Q: What does r2SCAN meta-GGA give for rhombohedral La2ON [R-3m, no. 166]?
A: The V/N is 18 Å³ per atom.

Task: estimate the ΔSCF r2SCAN result for VV⁰ in 3C-SiC with side C at (+2, +2, +2)% strain.
Answer: ZPL energy 0.8547 eV

Task: estimate the r2SCAN meta-GGA result for rhombohedral NaMgH3 [R-3, no. 148].
Answer: V/N 12 Å³ per atom
In experiments on NaMgH3 (Pnma), the volume is 11.39 Å³/atom (diffraction).

Task: estimate the VASP (PBEsol with hybrid band edges) result for Sb- and S-doped ZnTe (N_Sb = 10^17 cm⁻³, N_S = 10^17.5 cm⁻³, T_growth = 900 °C, anion share = 0.1) (remark: in holes, at the solubility limit).
Answer: log₁₀ of the upper limit on doping in cm⁻³ 18.06